DFT results

* rhombohedral chromium(III) chloride (R-3, rhombohedral): DFT (LDA) theoretical band gap 1.41 eV; vs observed: optical gap = 1.76 eV (single crystal, low-temperature absorbance)
* trigonal Ga7AlS8 (P3m1, trigonal): DFT (LDA) theoretical band gap 1.29 eV